Computed values

| Formula | Space group | Case | Theory | Remark | Result | experiment |
|---|---|---|---|---|---|---|
| Ba1 Bi2 O4 | R-3m | - | r²SCAN+D3(BJ) | - | lowest optical phonon frequency at Γ (imaginary shown as negative) 40.35 cm^-1 | - |
| Ba2PdGa | R3m | - | hybrid DFT (HSE06) | - | formation energy from the elements -0.59 eV atom⁻¹ | - |
| F1 S2 Ta1 | Imma | - | DFT (PBEsol) | without LO-TO splitting | highest Γ-point phonon frequency 583 cm^-1 | - |
| Cu4 Li1 Nb1 | F-43m | - | DFT (PBEsol) | - | ħω_p (directional average) 3.053 eV; orientationally averaged ρλ figure of merit 14.90 10⁻¹⁶ Ω m²; Poisson's ratio from the Hill-averaged bulk and shear moduli 0.307; longitudinal acoustic velocity (polycrystalline average) 5.429 km s⁻¹; vt (polycrystal) 2.865 km s⁻¹; elastic Debye temperature θD 406.4 K | - |
| Ca2 F6 Sr1 | P-31m | - | evGW0@r²SCAN | - | calculated minimum direct band gap 10.94 eV | - |
| Ti3N2O3 | Cmcm | - | PET-OMAD-S (machine-learned potential) | - | directionally averaged lattice thermal conductivity κL at 300 K 9.077 W/m-K; directionally averaged lattice thermal conductivity at 300 K without isotope scattering 9.107 W/m-K | - |
| ordered Cs1.5Rb0.5Te | P-4m2 | at 0.5 GPa | MACE-MPA-0 (machine-learned potential) | - | atomic volume 54.7 Å3/atom | - |
| ordered CaTiSn0.5Si0.5O5 | C2 | - | hybrid DFT (HSE06) | - | atomic volume 12.4 Å3/atom | - |
| cotunnite hafnium(IV) oxide | - | -3% uniaxial strain along [010] | hybrid DFT (HSE06) | - | calculated VBM–CBM gap 4.60 eV | unstrained HfO2 (monoclinic, P21/c): band gap = 6.0 eV (approximate) |
| Al1 B1 Ga1 P3 | P3m1 | - | DFT (PBEsol) | - | bulk modulus 99 GPa | - |
| epsilon-iron monosilicide | - | - | MACE-MPA-0 (machine-learned potential) | - | atomic volume 10.7 Å3/atom | - |
| Zr2FeHg | P4/mmm | - | DFT (PBEsol) | - | atomic volume 18.2 Å3/atom | - |
| Ag2 Ge1 Hg1 Te4 | I-4 | +0.75% biaxial strain in the (001) plane | r²SCAN+D3(BJ)+SOC | - | atomic volume 31.8 Å3/atom | - |
| full-Heusler MnCo2Al | - | +0.8% biaxial strain in the (001) plane | DFT-LDA | - | net magnetic moment μ 1.01 μB per atom | unstrained MnCo2Al (Fm-3m): saturation moment per atom = 0.99 μB (polycrystal, 5 K, SQUID magnetometry) |
| Tl2In2BrCl5 | P1 | - | GW (G0W0 from r²SCAN) | - | calculated VBM–CBM gap 3.32 eV | - |
| ordered Sn0.5Si1.5GeN4 | Pm | - | PET-OMAD-S+D3(BJ) (machine-learned potential) | - | shear modulus (VRH average) 72.44 GPa; aggregate Young's modulus Y (VRH) 186.9 GPa; highest Γ-point phonon frequency of the simulation cell 987.7 cm^-1; mixing enthalpy with respect to Pm SnSi5N8 and Pm SnGe5N8 13.78 meV atom⁻¹; Poisson's ratio from the Hill-averaged bulk and shear moduli 0.290; theoretical Vickers hardness (Hv, empirical model) 10.94 GPa | - |
| Mg1 Se2 Te1 Zn2 | Cm | - | DFT (PBEsol) | - | atomic volume 25.5 Å3/atom | - |
| Ag1 F6 Te1 | Fm-3m | +1.6% biaxial strain in the (111) plane | HISS | - | calculated VBM–CBM gap 0.00 eV | - |
| HgO | P3221 | +0.8% uniaxial strain along [0001] | DFT-LDA | - | strain energy per atom 0.141 meV atom⁻¹; longitudinal stress in uniaxial tension (+) or compression (−) 0.364 GPa | - |
| C1 Hf3 Ta1 | Pm-3m | - | DFT (PBEsol) | - | lowest optical phonon frequency at Γ (imaginary shown as negative) 104.8 cm^-1 | - |
| La2CrMoO8 | C2 | +3% uniaxial strain along [001], other dimensions held | SevenNet-0 (machine-learned potential) | without LO-TO splitting | highest Γ-point phonon frequency 789 cm^-1 | - |
| Lu1 Na1 O2 | P63/mmc | - | PBEsol+D3(BJ) | - | orientationally averaged electronic relative permittivity εr,∞ 3.728; static refractive index n(0) averaged over directions 1.931; Δn (ne − no) -0.259 | - |
| MgHg2SSe2 | Cmc21 | - | hybrid DFT (HSE06) | - | calculated VBM–CBM gap 1.29 eV | - |
| Au1 Cu1 Ga2 O4 | P-6m2 | - | DFT (r2SCAN) | without LO-TO splitting | highest Γ-point phonon frequency 743 cm^-1 | - |